Benchmark for K2C2O4·H2O (C2/c)

Formation energy: measured: -1646 kJ/mol for K2C2H2O5, or -1.551 eV/atom (formation enthalpy, powder, 298.15 K, solution calorimetry) | calculated: r2SCAN meta-GGA -1.513 eV/atom; r²SCAN+rVV10 -1.546 eV/atom